Computed values

| compound | symmetry | case | method | volume per atom [Å³/atom] | experiment |
|---|---|---|---|---|---|
| Ga5AlAsSb5 | Pmm2 | - | PBEsol | 27.6 | - |
| Al2TeS | Fmmm | - | PET-OMat-S (machine-learned potential) | 25.5 | - |
| ordered Sn$_{0.125}$Si$_{0.875}$ | Pm, monoclinic | (001) in-plane biaxial strain of -0.5% | PET-OMat-S (machine-learned potential) | 21.9 | - |
| Fe$_2$BaP$_2$ | I4/mmm, tetragonal | - | PET-OMat-S (machine-learned potential) | 18.1 | volume 18.35 Å³/atom (diffraction) |
| ordered Si$_{0.5}$Sn$_{0.5}$ | P3m1, trigonal | - | GFN1-xTB (tight binding) | 27.2 | - |
| Sn$_2$AlGaMn$_2$ | P4mm, tetragonal | spins antiparallel between neighbouring (001) planes | PBE | 17.9 | - |
| cubic perovskite lead hafnium oxide | - | - | SevenNet-0 (machine-learned potential) | 14.4 | PbHfO3 (Pbam): volume 13.97 Å³/atom (diffraction) |
| trimagnesium diantimonide (Mg$_3$Sb$_2$) | P-3m1, trigonal | - | LDA | 25.1 | volume 26.18 Å³/atom (diffraction) |